Computed values

Cd4HgS4Te [Imm2], +2% biaxial strain in the (001) plane by Stillinger-Weber (force field) => volume 27.1 Å³ per atom
Zn3CdSeTe3 [Amm2, orthorhombic] by PET-OMat-S+D3(BJ) (machine-learned potential) => volume 28.3 Å³ per atom
ZnPbAs2 [I-42d], at 2 GPa by DFT (PBEsol) => volume 25.4 Å³ per atom
DyCoSi [P4/nmm] by PET-OMat-S (machine-learned potential) => volume 17.3 Å³ per atom [lab value: DyCoSi (Pnma): volume 16.86 Å³/atom (diffraction)]
Sc2GeSe4 [C2/m, monoclinic] by DFT (PBEsol) => volume 23.6 Å³ per atom
Sr2CuO3 [Immm], +1.2% biaxial strain in the (001) plane by hybrid DFT (HSE06) => volume 14.7 Å³ per atom [lab value: unstrained Sr2CuO3 (Immm): volume 14.54 Å³/atom (diffraction)]
magnesium cadmium zinc sulfide (MgCd2Zn3S6) [P3m1, trigonal] by DFT (PBEsol) => volume 21.5 Å³ per atom
thallium silver telluride (TlAgTe) [P-6m2, hexagonal] by rSCAN => volume 30.9 Å³ per atom [lab value: TlAgTe (Pnma): volume 27.63 Å³/atom (diffraction)]